* zirconium disulfide [R-3m], at a pressure of 1.5 GPa: r²SCAN+D3(BJ) cell length a 3.652 Å, unit-cell parameter c 17.36 Å, density ρ 3.858 g/cm^3, mean nearest-neighbour distance 2.554 Å, shortest center-to-vertex distance in the S coordination polyhedron 2.554 Å, maximum distance from S to its first-shell neighbors 2.554 Å [experiment: ZrS2 (hexagonal, P-3m1) at ambient pressure: density 3.82 g/cm³ (298 K)]
* Al₄CaIrSi₂ [P4/mmm]: DFT (r2SCAN) cell length a 4.144 Å, unit-cell parameter c 8.363 Å, density ρ 4.583 g/cm^3, mean nearest-neighbour distance 2.548 Å
* Au₂LiNaPb₂Te₄ [P2], uniaxial [100] strain of -1%: hybrid DFT (HSE06) cell length a 7.722 Å, lattice parameter b 4.981 Å, unit-cell parameter c 8.211 Å, density ρ 7.196 g/cm^3, mean nearest-neighbour distance 2.792 Å, shortest center-to-vertex distance in the Te coordination polyhedron 2.587 Å
* NiRuW₂ [Pmm2], uniaxial [001] strain of +1%: DFT (r2SCAN) cell length a 2.743 Å, lattice parameter b 4.325 Å, unit-cell parameter c 4.727 Å, density ρ 15.62 g/cm^3, mean nearest-neighbour distance 2.655 Å, shortest center-to-vertex distance in the W coordination polyhedron 2.642 Å
* InNaSe₂ [P-3m1], under biaxial strain of -2% in the (0001) plane: DFT (r2SCAN) cell length a 3.901 Å, unit-cell parameter c 7.127 Å, density ρ 5.229 g/cm^3, mean nearest-neighbour distance 2.814 Å, shortest center-to-vertex distance in the In coordination polyhedron 2.751 Å, maximum distance from In to its first-shell neighbors 2.751 Å
* theta-Al2O3 [C2/m], +1.6% uniaxial strain along [100]: DFT (r2SCAN) cell length a 11.98 Å, lattice parameter b 2.897 Å, unit-cell parameter c 5.592 Å, density ρ 3.595 g/cm^3, mean nearest-neighbour distance 1.786 Å, shortest center-to-vertex distance in the Al coordination polyhedron 1.753 Å [experiment: Al2O3 (C2/m): a = 11.795, b = 2.91, c = 5.621 Å (powder, diffraction structure refinement, on the paper's own axes); unstrained Al2O3 (θ, C2/m): density 3600 kg/m³, or 3.6 g/cm³ (approximate value)]
* AgCs₄Cu₃ [Pmm2], under biaxial strain of +2% in the (001) plane: DFT (r2SCAN) cell length a 4.826 Å, lattice parameter b 5.536 Å, unit-cell parameter c 12.11 Å, density ρ 4.261 g/cm^3, mean nearest-neighbour distance 2.994 Å, shortest center-to-vertex distance in the Cs coordination polyhedron 3.417 Å
* AuBiPb [F-43m]: DFT (r2SCAN) cell length a 7.006 Å, density ρ 11.84 g/cm^3, mean nearest-neighbour distance 3.034 Å, average bond length from Bi to its 4 closest atoms 3.034 Å
* MgScGa [P63/mmc]: DFT (r2SCAN) cell length a 4.755 Å, unit-cell parameter c 5.877 Å, density ρ 4.011 g/cm^3, mean nearest-neighbour distance 2.810 Å
* Ga3BP3Sb [P3m1]: DFT (r2SCAN) cell length a 3.801 Å, unit-cell parameter c 12.75 Å, density ρ 4.524 g/cm^3, mean nearest-neighbour distance 2.311 Å
* As₂Si₂TaV [P4mm]: DFT (r2SCAN) cell length a 3.446 Å, unit-cell parameter c 7.671 Å, density ρ 7.984 g/cm^3, mean nearest-neighbour distance 2.559 Å
* Ga₃InSe₂Te₂ [R3m], under biaxial strain of +1% in the (0001) plane: r²SCAN+D3(BJ) cell length a 4.014 Å, unit-cell parameter c 49.74 Å, density ρ 5.290 g/cm^3, mean nearest-neighbour distance 2.565 Å, shortest center-to-vertex distance in the Se coordination polyhedron 2.538 Å, maximum distance from Se to its first-shell neighbors 2.542 Å
* GeIn₄S₂SiTe₄ [Amm2], at a pressure of 1 GPa: DFT-PBEsol cell length a 5.873 Å, lattice parameter b 5.862 Å, unit-cell parameter c 17.48 Å, density ρ 6.262 g/cm^3, mean nearest-neighbour distance 2.742 Å, shortest center-to-vertex distance in the Si coordination polyhedron 2.331 Å
* GaAlB2N4 [Amm2], -1.5% biaxial strain in the (001) plane: DFT (r2SCAN) cell length a 2.771 Å, lattice parameter b 5.536 Å, unit-cell parameter c 8.427 Å, density ρ 4.480 g/cm^3, mean nearest-neighbour distance 1.683 Å, shortest center-to-vertex distance in the Ga coordination polyhedron 1.879 Å
* KNa2TlBrCl3 [Pm], +3% biaxial strain in the (001) plane: hybrid DFT (HSE06) cell length a 7.659 Å, lattice parameter b 4.426 Å, unit-cell parameter c 7.457 Å, density ρ 3.322 g/cm^3, mean nearest-neighbour distance 3.000 Å, shortest center-to-vertex distance in the Br coordination polyhedron 3.041 Å
* C₂Cr₂Sr [I4/mmm], under biaxial strain of -1% in the (001) plane: DFT (r2SCAN) cell length a 3.640 Å, unit-cell parameter c 10.86 Å, density ρ 4.979 g/cm^3, mean nearest-neighbour distance 2.236 Å, shortest center-to-vertex distance in the Sr coordination polyhedron 3.197 Å, maximum distance from Sr to its first-shell neighbors 3.640 Å
* Ba₂CdO₆Te [R-3], under biaxial strain of +3.6% in the (0001) plane: DFT (r2SCAN) cell length a 6.139 Å, unit-cell parameter c 14.09 Å, density ρ 6.613 g/cm^3, mean nearest-neighbour distance 2.169 Å, shortest center-to-vertex distance in the Ba coordination polyhedron 2.852 Å, maximum distance from Ba to its first-shell neighbors 3.300 Å
* L12 CrPd₃ [Pm-3m]: DFT (r2SCAN) (remark: not the ground state) cell length a 3.891 Å, density ρ 10.46 g/cm^3, mean nearest-neighbour distance 2.752 Å, shortest center-to-vertex distance in the Cr coordination polyhedron 2.752 Å, maximum distance from Cr to its first-shell neighbors 2.752 Å
* MgSe₂Te₃Zn₄ [R3m], uniaxial [1-100] strain of -1%: hybrid DFT (HSE06) cell length a 4.227 Å, unit-cell parameter c 52.63 Å, density ρ 5.021 g/cm^3, mean nearest-neighbour distance 2.566 Å, shortest center-to-vertex distance in the Mg coordination polyhedron 2.707 Å, maximum distance from Mg to its first-shell neighbors 2.793 Å
* As₄Be₂SiSn [I-4], under biaxial strain of +0.8% in the (110) plane: hybrid DFT (HSE06) cell length a 5.477 Å, unit-cell parameter c 11.04 Å, density ρ 4.657 g/cm^3, mean nearest-neighbour distance 2.322 Å, shortest center-to-vertex distance in the Si coordination polyhedron 2.384 Å, maximum distance from Si to its first-shell neighbors 2.391 Å
* CdBe7S5Se3 [P3m1], +0.5% biaxial strain in the (0001) plane: DFT (r2SCAN) cell length a 3.608 Å, unit-cell parameter c 23.82 Å, density ρ 3.541 g/cm^3, mean nearest-neighbour distance 2.164 Å, shortest center-to-vertex distance in the Be coordination polyhedron 2.084 Å, maximum distance from Be to its first-shell neighbors 2.227 Å
* delafossite CuO₂Y [R-3m], under biaxial strain of -2% in the (11-20) plane: DFT (r2SCAN) cell length a 3.496 Å, unit-cell parameter c 16.66 Å, density ρ 5.115 g/cm^3, mean nearest-neighbour distance 1.901 Å, shortest center-to-vertex distance in the Y coordination polyhedron 2.248 Å, maximum distance from Y to its first-shell neighbors 2.275 Å [experiment: unstrained CuO2Y (delafossite, R-3m): a = 3.533, c = 17.136 Å]
* Al₂GaP₂Sb [I-4m2]: DFT (r2SCAN) cell length a 4.026 Å, unit-cell parameter c 17.14 Å, density ρ 3.674 g/cm^3, mean nearest-neighbour distance 2.436 Å, shortest center-to-vertex distance in the Al coordination polyhedron 2.401 Å, maximum distance from Al to its first-shell neighbors 2.605 Å
* GaAl3PAs3 [Cm]: DFT (r2SCAN) cell length a 13.19 Å, lattice parameter b 3.978 Å, unit-cell parameter c 6.887 Å, density ρ 3.794 g/cm^3, mean nearest-neighbour distance 2.415 Å, conventional unit-cell parameter β 100.1 deg